Computed values

| compound | space group | case | method | remark | result | lab value |
|---|---|---|---|---|---|---|
| tetragonal Ag₂FeCuP₂O₈ | P-4, No. 81 | uniaxial strain ∥ [001]: +3%, transverse dimensions constant | DFT-r2SCAN | - | mean distance to the nearest neighbour 1.731 Å; shortest distance from Fe to its first shell of neighbours 1.973 Å; longest distance from Fe to its first shell of neighbours 1.973 Å | - |
| URh2Si2 | P4/nmm | - | DFT (LDA) | - | volume 15.7 Å³ per atom | URh2Si2 (I4/mmm): volume = 15.94 Å³/atom (diffraction) |
| monteponite (CdO) | - | (001) biaxial strain, ε∥ = +1.6%, ε⊥ = 0 | DFT-r2SCAN | - | density of states within about 0.2 eV of the Fermi level 0.073 states/eV per atom; energy relative to the unstrained cell 6.182 meV/atom; mean in-plane stress, positive in tension 4.782 GPa | - |
| tetragonal Ta₂Si (tantalum silicide) | I4/mcm, No. 140 | -0.8% strain applied along the [100] axis | OFR2 | - | density of states within about 0.2 eV of the Fermi level 0.544 states/eV per atom | - |
| Nb7Si | I4/mmm | - | DFT-r2SCAN | - | formation energy -0.10 eV per atom | - |
| monoclinic ordered PbS₀.₂₅Se₀.₅Te₀.₂₅ | C2/m, No. 12 | +0.75% (001) biaxial strain | DFT-PBEsol | doubtful | hole mass (harmonic mean over directions) 0.114 m_e | - |
| orthorhombic SrNb₆O₁₆ (strontium niobium oxide) | Amm2, No. 38 | - | DFT-PBEsol | - | hole mass (harmonic mean over directions) 2.570 m_e | - |
| orthorhombic Ti-Fe-Co compound Ti₂FeCo₂ | Immm, No. 71 | uniaxial strain ∥ [001]: +2%, transverse dimensions constant | PBEsol+DMFT | - | largest lasting moment of a d shell in the paramagnet 1.122 μB; largest instantaneous moment of a d shell 2.040 μB; mass enhancement of the quasiparticles 1.951 | - |